Simulation summary

Compound, Space group, System, Functional, Computed VBM–CBM gap [eV], lab value
hafnium iron silicide (HfFeSi), Pnma, -, r2SCAN meta-GGA, 0.0, -
CoPt intermetallic, -, "slab model of the (001) surface, about 9 Å thick ({311} on the underlying cubic axes)", r2SCAN meta-GGA, 0.0, -
Mg₂Y₃Lu intermetallic, C2, -, DFT (PBEsol), 0.0, -
(001)-oriented rock salt cesium chloride surface, Fm-3m, 6.9 Å film, DFT (PBE), 4.9, bulk CsCl (Pm-3m): band gap = 8.1 eV
AgLi₃PCl, R3m, -, HSE06@PBE, 2.9, -
(010)-oriented Ga₅As₄Sb surface, Cm, 4.1 Å film, HSE06@PBE, 2.0, -
FeB (iron monoboride), -, "slab model of the (001) surface, about 7 Å thick, with P for the outermost B", DFT (PBEsol), 0.0, -
ottemannite Sn2S3, Pnma, "(010) surface, 7.6 Å film", DFT (PBEsol), 1.6, "bulk Sn2S3 (Pnma): band gap = 1.1 eV (single crystal, XPS and inverse photoemission)"
zirconium titanium telluride (ZrTiTe₄), -, 2D sheet, DFT (PBE), 0.0, -
Mg₃HgS₂Se₂, P1, -, HSE06@PBE, 2.4, -
Bi₂Te₃ (bismuth telluride), R-3m, "2D sheet, 1 layer", PBE+D3(BJ), 1.1, "Bi2Te3 (rhombohedral tetradymite, R-3m): band gap = 0.14 eV (film, 10 layers, 300 K, ARPES)"
Sb4SeTe5, C2/m, "(010) surface, 4.2 Å film", PBE+D3(BJ), 1.2, -
AgIn intermetallic, P3m1, "(11-20) surface, 8.2 Å film", optB88-vdW, 0.0, -
GeSnSTe, R3m, -, HSE06@PBE, 0.7, -
ZnSe, -, "(110) film, about 8 Å thick", DFT (PBEsol), 1.9, -
Pb4C3Ge, P3m1, "(11-20) surface, 3.9 Å film", DFT (PBE), 0.7, -
double perovskite calcium magnesium tungstate, -, -, DFT (PBEsol), 3.4, -
BiSnSbTe₄, R-3m, "2D sheet, 2 layers", rVV10, 0.4, -
LaI3, R-3, -, r2SCAN+rVV10, 3.2, LaI3 (Cmcm): band gap = 3.3 eV
NaCl (sodium chloride), -, "slab model of the (001) surface, about 14 Å thick, with Ag for the outermost Na", HSE06@PBE, 3.2, -
Ca3BN3, P4/mmm, "(110) surface, 5.1 Å film", optB88-vdW, 1.1, -
(11-20)-oriented WZ aluminum arsenide surface, -, 6.1 Å film, HSE06 hybrid DFT, 1.7, "bulk AlAs (cubic, F-43m): band gap = 2.16 eV (indirect)"
scandium gallium aluminum nitride (ScGaAlN₃), Imm2, "(010) surface, 4.4 Å film", optB88-vdW, 1.9, -
(11-20)-oriented 9R-zinc sulphide surface, -, 3.8 Å film, HSE06 hybrid DFT, 4.2, bulk ZnS (β (cubic)): band gap = 3.6 eV (direct)
corundum-type In2O3, R-3c, "(0001) surface, 9.7 Å film", HSE06 hybrid DFT, 2.9, "bulk In2O3 (corundum type, R-3c): band gap = 3.0 eV (approximate)"
lithium tantalum niobium oxide (Li₂TaNbO₆), C2, -, LAK, 4.3, -
theta-Al2Cu, I4/mcm, "(101) surface, 7.5 Å film", DFT-LDA, 0.0, "bulk Al2Cu (Al2Cu type, I4/mcm): band gap = 0 eV (a metal, no gap)"
titanium palladium silicide (TiPdSi₂), P2₁/m, -, DFT-LDA, 0.0, -
(11-20)-oriented Ga₂NP surface, P3m1, 3.5 Å film, DFT (PBEsol), 2.2, -
Al (aluminum), -, "(001) surface, 6.0 Å film", r2SCAN+D3(BJ), 0.0, "bulk Al (Fm-3m): band gap = 0 eV (a metal, no gap)"
CdZn3O4, P3m1, -, PBE+D3, 0.2, "CdZn3O4 (alloy, P63mc): band gap = 2.46 eV (film, near-band-edge luminescence)"
HfSnS4, -, "(110) film, about 8 Å thick ({100} on the underlying cubic axes), with Te for the outermost S", DFT (PBEsol), 0.3, -